Calculated properties

Within r2SCAN meta-GGA, MnIrO₃ [R3̄, no. 148] (remark: not the ground state) is found to have a magnetic moment of 0.00 μB per atom.

Within GFN1-xTB (tight binding), SC16 gallium(III) arsenide (remark: without LO-TO splitting) is found to have a highest phonon wavenumber at q = 0 (without LO–TO splitting) of 231 cm^-1. When GaAs (F-43m) is measured, the highest zone-centre phonon is 269 cm⁻¹ (far-infrared ellipsometry).

Within PET-OMAD-S (machine-learned potential), ordered KAgSe₀.₅Te₀.₅ [P6̄m2, no. 187] is found to have a modulus of rigidity (Hill average) of 14.84 GPa, a modulus of elasticity (Hill average) of 37.51 GPa, a C11 of 77.67 GPa, a C12 of 37.58 GPa, a C13 of 11.99 GPa and a C33 of 21.15 GPa.

MgHe2TiF6 [Fm-3m] was studied in HLE16 (remark: doubtful), where its directionally averaged hole effective mass (harmonic mean) equals 4.207 m_e.

Within r2SCAN meta-GGA, CaPdPtGa₂ [I4̄m2, no. 119] is found to have a resistivity ρ at 300 K of 22.4 μΩ-cm.

Within HSE06 hybrid DFT, Li₈Po₃Te [Pm3̄m, no. 221] is found to have a cell volume per atom of 24.2 Å³ per atom.

La₂NiN₂ [I4/mmm, no. 139] was studied in HSE12, where its cell volume per atom equals 16.9 Å³ per atom.

Within PET-OMAD-S (machine-learned potential), YCuTe2 [P3m1] is found to have a cell volume per atom of 27.2 Å³ per atom.